We ran HSE06 on antimony on the arsenic site (site 3 of 3) in ordered GaP0.625As0.375 (space group P1, #1) (1 in 6) and found that its computed widest band gap in the vicinity of the Fermi level is 1.816 eV and its computed gap between the highest occupied and lowest unoccupied levels is 1.816 eV. We ran r²SCAN on AuGa5Te8 (space group P-42m, #111) and found that its computed widest band gap in the vicinity of the Fermi level is 0.506 eV and its computed gap between the highest occupied and lowest unoccupied levels is 0.506 eV. In experiments on GeS2 (phase not stated), the band gap is 3.4 eV. When GeS2 (space group Fdd2, #43) is calculated with HSE06, the computed widest band gap in the vicinity of the Fermi level is 3.540 eV and the computed gap between the highest occupied and lowest unoccupied levels is 3.540 eV. We ran HSE06 on phosphorus on the silicon site (next to 2 Ge and 2 Si) in GeSi2 (space group P2/m, #10) (1 in 16) and found that its computed widest band gap in the vicinity of the Fermi level is 0.902 eV and its computed gap between the highest occupied and lowest unoccupied levels is 0.000 eV. We ran PBEsol on zinc on the indium site in a sheet of InGeS3 (1 in 8) and found that its computed widest band gap in the vicinity of the Fermi level is 1.693 eV and its computed gap between the highest occupied and lowest unoccupied levels is 0.000 eV. We ran LDA on antimony on the sulfur site (site 3 of 5) in Zn7S5Te2 (space group P1, #1) (1 in 10) and found that its computed widest band gap in the vicinity of the Fermi level is 0.726 eV and its computed gap between the highest occupied and lowest unoccupied levels is 0.000 eV. We ran r²SCANh on Ag substituting for Sc in thortveitite-type Sc2Ge2O7 (space group C2/m) (12.5% Ag) and found that its computed widest band gap in the vicinity of the Fermi level is 3.774 eV and its computed gap between the highest occupied and lowest unoccupied levels is 1.574 eV. Experiment gives SiO2 (amorphous, fused silica) a band gap of 9.0 eV (298 K). We ran DD-PBE0 on SiO2 (space group I41/amd) and found that its computed widest band gap in the vicinity of the Fermi level is 11.04 eV and its computed gap between the highest occupied and lowest unoccupied levels is 11.04 eV. When a neutral zinc vacancy (site 3 of 5) in ordered Mg0.375Zn0.625S (space group P3m1, #156) (48-atom cell) is calculated with LDA, the computed widest band gap in the vicinity of the Fermi level is 1.789 eV and the computed gap between the highest occupied and lowest unoccupied levels is 0.000 eV. In the lab, MgGeN2 (Pna21) shows a band gap of 4.28 eV (film, optical transmittance). When cobalt on the germanium site in orthorhombic MgGeN2 (space group Pna21, #33) (25% Co) is calculated with mBJ (remark: doubtful), the computed widest band gap in the vicinity of the Fermi level is 1.640 eV. When ordered MoS0.5SeTe0.5 (space group P3m1, #156) is calculated with r²SCAN+rVV10, the computed widest band gap in the vicinity of the Fermi level is 0.557 eV and the computed gap between the highest occupied and lowest unoccupied levels is 0.557 eV. When a neutral H interstitial in Ga4Al3P3As4 (space group Cm) (28-atom cell) is calculated with HSE06, the computed widest band gap in the vicinity of the Fermi level is 0.955 eV, the computed gap between the highest occupied and lowest unoccupied levels is 0.467 eV, the cell spin magnetic moment is 1 μ_B and the maximum local spin moment is 0.082 μ_B. When a neutral gallium vacancy (site 1 of 7) in ordered In0.125Ga0.875As0.25Sb0.75 (space group P1, #1) (32-atom cell) is calculated with HSE06, the computed widest band gap in the vicinity of the Fermi level is 0.295 eV and the computed gap between the highest occupied and lowest unoccupied levels is 0.000 eV. We ran HSE12 on phosphorus on the arsenic site in Rb2KAs (space group P63/mmc, #194) (1 in 8) and found that its computed widest band gap in the vicinity of the Fermi level is 0.688 eV and its computed gap between the highest occupied and lowest unoccupied levels is 0.688 eV. Experimentally, undoped SrSnO3 (orthorhombic perovskite, Pnma) has a band gap of 4.27 eV (indirect). We ran HSE06 on phosphorus on the oxygen site (4-fold site) in SrSnO3 (space group Imma, #74) (2.78% P) and found that its computed widest band gap in the vicinity of the Fermi level is 1.693 eV, its computed gap between the highest occupied and lowest unoccupied levels is 1.693 eV, its cell spin magnetic moment is 1 μ_B and its maximum local spin moment is 0.361 μ_B. We ran RS-DDH on bismuth on the antimony site in KLi2Sb (space group R3m, #160) (1 in 8) and found that its computed widest band gap in the vicinity of the Fermi level is 1.056 eV and its computed gap between the highest occupied and lowest unoccupied levels is 1.056 eV. Experiment gives undoped BN (hexagonal, P63/mmc) a band gap of 6.4 eV (approximate). When iron on the boron site in h-BN (1 in 24) is calculated with DD-r²SCANH, the computed widest band gap in the vicinity of the Fermi level is 4.717 eV, the computed gap between the highest occupied and lowest unoccupied levels is 4.717 eV, the cell spin magnetic moment is 5 μ_B and the maximum local spin moment is 3.774 μ_B. As measured, Al2SiO5 (Pnnm) has a band gap of 9.2 eV (andalusite, 300 K, normal-incidence specular reflectance). We ran AM05 on Al2SiO5 (space group Pnnm) and found that its computed widest band gap in the vicinity of the Fermi level is 5.195 eV and its computed gap between the highest occupied and lowest unoccupied levels is 5.195 eV. In experiments on SrTiO3 (Pm-3m), the band gap is 3.25 eV (perovskite, indirect). When tausonite (SrTiO3) is calculated with GW (G0W0@r²SCAN), the computed widest band gap in the vicinity of the Fermi level is 3.447 eV and the computed gap between the highest occupied and lowest unoccupied levels is 3.447 eV. We ran HSE06 on Mg2Cd3ZnS6 (space group P3m1, #156) and found that its computed widest band gap in the vicinity of the Fermi level is 2.731 eV and its computed gap between the highest occupied and lowest unoccupied levels is 2.731 eV. Measurements on CuSbS2 (Pnma) find an optical gap of 1.4 eV (taken as an indirect edge, at an unstated temperature, by diffuse reflectance, on a powder). We ran WC on chalcostibite CuSbS2 (space group Pnma) and found that its computed widest band gap in the vicinity of the Fermi level is 0.677 eV and its computed gap between the highest occupied and lowest unoccupied levels is 0.677 eV. When O substituting for N (site 2 of 8) in In5Ga2AlN8 (space group P3m1) (1 in 24) is calculated with r²SCAN, the computed widest band gap in the vicinity of the Fermi level is 0.317 eV and the computed gap between the highest occupied and lowest unoccupied levels is 0.000 eV. We ran HSE06 on ordered Mg0.25Cd0.5Hg0.25S (space group Pm, #6) and found that its computed widest band gap in the vicinity of the Fermi level is 2.070 eV and its computed gap between the highest occupied and lowest unoccupied levels is 2.070 eV. Experiment gives undoped Cd4SiSe6 (Cc) a band gap of 1.74 eV (single crystal, direct, photocurrent quantum yield spectra). We ran HSE06 on tellurium on the selenium site (site 2 of 6) in Cd4SiSe6 (space group Cc, #9) (1 in 24) and found that its computed widest band gap in the vicinity of the Fermi level is 1.631 eV and its computed gap between the highest occupied and lowest unoccupied levels is 1.631 eV.